DFT results

| Formula | Space group | Functional | Volume per atom [Å³ per atom] | measured |
|---|---|---|---|---|
| CoMnB8 | #10 | r2SCAN meta-GGA | 7.2 | - |
| FeAlO4H2 | #6 | r²SCAN+rVV10 | 7.6 | - |
| Be7B11 | #21 | DFT (PBE) | 6.8 | - |
| AgTi | #123 | r2SCAN meta-GGA | 17.2 | - |
| NbBr4 | #43 | r²SCAN+D4 | 28.8 | NbBr4 (C2/m): volume 28.93 Å³/atom (298 K, diffraction) |
| In4AsP3 | #38 | r²SCAN+rVV10 | 26.1 | - |
| NiMn3Zr2 | #166 | r2SCAN meta-GGA | 16.0 | - |
| GdLuNi4 | F-43m | r2SCAN meta-GGA | 14.8 | - |